Calculated properties

Compound	Space group	Case	Method	Remark	Result	lab value
In5B2AsSb6	R3m, no. 160	-	HSE03	-	cell volume per atom 29 Å3/atom	-
Mg3CdCu2	P4/mmm, no. 123	-	r2SCAN+SOC	-	DOS near E_F (about ±0.2 eV) 0.269 states/eV per atom	-
AuAgSe4	P2/c	-	r2SCAN	-	Hill shear modulus 18.08 GPa; VRH-averaged elastic modulus E 46.77 GPa; isotropic Poisson ratio (VRH) 0.293; longitudinal acoustic velocity (polycrystalline average) 2.933 km s⁻¹; polycrystalline shear wave velocity 1.586 km s⁻¹	-
TaV2Mo5	I4/mmm, no. 139	-	r2SCAN	without LO-TO splitting	ω_max(Γ) 319 cm^-1	-
paraelectric BaAl2O4	-	under uniaxial strain of +1.5% in the [0001] direction	r2SCAN	-	cell volume per atom 15 Å3/atom	unstrained BaAl2O4 (P6322): volume = 14.82 Å³/atom (diffraction)
WMoRhAg	Pmmm, no. 47	-	MACE-MPA-0 (machine-learned potential)	-	formation energy 0.3 eV/atom	-
MoCu5	Cmmm, no. 65	-	AM05	-	DOS near E_F (about ±0.2 eV) 0.531 states/eV per atom	-
Hg2Zn3S5	R3m	+2% uniaxial strain along [11-20]	HSE06	-	lowest optical phonon frequency at Γ (imaginary shown as negative) 25.11 cm^-1	-
Ti5Rh4Al	P4/mmm, no. 123	-	PBEsol	doubtful: the cell is unstable against strain in DFT	C11 184.3 GPa; C12 204.9 GPa; C13 160.3 GPa; C33 220.2 GPa; C44 59.74 GPa	-
Ti6Al2C	P-62m, no. 189	-	HSE06	-	cell volume per atom 15 Å3/atom	-
Ce2N2Te	P-3m1, no. 164	-	HSE06	-	cell volume per atom 20 Å3/atom	-
Ga4PAs3	P-4m2	-	PET-OMAD-S (machine-learned potential)	-	C44 49.86 GPa; isotropic Poisson ratio (VRH) 0.260; empirical Vickers hardness estimate 5.797 GPa; longitudinal acoustic velocity (polycrystalline average) 4.844 km s⁻¹; polycrystalline shear wave velocity 2.760 km s⁻¹; θ_D^el 325.8 K	-
RbAlO2	I-42d, no. 122	-	WC	-	calculated minimum direct energy gap 3.838 eV	-
Ba2CN2Br2	C2/m, no. 12	biaxially strained by -1.5% in the (001) plane	r2SCAN+D4	-	cell volume per atom 26 Å3/atom	-
YNi2GeSb	I4mm, no. 107	-	WC	-	DOS near E_F (about ±0.2 eV) 0.476 states/eV per atom	-
Hf3ZrCN2	I4mm	on the lattice of Hf3NbCN2	PBEsol	-	ρ(300 K) 29 uOhm cm	-
Cu2HfTe3	P21/m, no. 11	-	PET-OMat-S (machine-learned potential)	-	cell volume per atom 26 Å3/atom	Cu2HfTe3 (C2/m): volume = 24.42 Å³/atom (diffraction)
Ba2SrMg6N6	P-31m, no. 162	-	r2SCAN	-	hole eff. mass (directional harmonic avg.) 0.527 m_e; max. Γ phonon freq. (computed cell) 511.4 cm^-1; mixing enthalpy with respect to P-3m1 SrMg2N2 and P-3m1 BaMg2N2 10.62 meV atom⁻¹	-
MgZnO2	R-3m, no. 166	under +1.8% shear between [0001] and [11-20]	RS-DDH	-	calculated minimum direct energy gap 5.510 eV	MgZnO2 (alloy, P63mc): band gap = 4.5 eV (film)
chalcopyrite AgAlS2	-	P = 0.5 GPa	r2SCANh	-	calculated band gap E_g 3.2 eV	AgAlS2 (chalcopyrite, I-42d) at ambient pressure: band gap = 3.13 eV
L12 TaRh3	Pm-3m	-3.6% uniaxial strain along [110]	PBEsol	without LO-TO splitting	ω_max(Γ) 270 cm^-1	-
tetragonal Cu2HgI4	-	-	DSH	-	calculated minimum direct energy gap 2.812 eV	Cu2HgI4 (I-42m): band gap = 1.96 eV (film, optical measurement)
Ru3Mo3Al2	R32, no. 155	-	PBEsol+DMFT	-	largest long-lived d-shell local moment in the paramagnetic state 0.115 μ_B; largest instantaneous d-shell magnetic moment 1.759 μ_B; ratio of the quasiparticle effective mass to the band mass 1.147	-
BaSrCaWO6	Cm, no. 8	-	r2SCAN	doubtful: the cell and its end members may not have kept one structure	mixing enthalpy with respect to C2/m Ba2CaWO6 and C2/m Sr2CaWO6 8.780 meV atom⁻¹	-
GaB3As4	R3m, no. 160	P = 10 GPa	r2SCAN	-	unit-cell parameter a 3.433 Å; lattice parameter c 34.37 Å; calculated density 5.705 g/cm³; average nearest-neighbour interatomic distance 2.064 Å; average distance from the Ga site to its 4 nearest neighbors 2.284 Å	-
MgCdHg4Te6	P3m1, no. 156	biaxially strained by +1.5% in the (0001) plane	r2SCAN	-	cell volume per atom 36 Å3/atom	-
BiLuO3	R3c, no. 161	-	r2SCAN	doubtful	lattice thermal conductivity in the c direction at 300 K 3.607 W/(m K)	-
YZr2B6	P6/mmm, no. 191	-	optB88-vdW	-	calculated band gap E_g 0.0 eV	-
In3AuO6	P-1, no. 2	-	MACE-MPA-0 (machine-learned potential)	-	Hill shear modulus 48.78 GPa; VRH-averaged elastic modulus E 130.9 GPa; max. Γ phonon freq. (computed cell) 582.1 cm^-1; isotropic Poisson ratio (VRH) 0.342; longitudinal acoustic velocity (polycrystalline average) 4.980 km s⁻¹; polycrystalline shear wave velocity 2.438 km s⁻¹	-
In4NAs3	Pmm2, no. 25	-	r2SCAN	-	DOS near E_F (about ±0.4 eV) 0.047 states/eV per atom; max. Γ phonon freq. (computed cell) 479.5 cm^-1	-
CaPdRhGe2	I-4m2, no. 119	-	PET-OMat-S (machine-learned potential)	-	formation energy -0.7 eV/atom	-
CaMnSiCO6	R3, no. 146	-	DD-RSH-CAM	-	max. atomic spin moment m_s 4.548 μ_B	-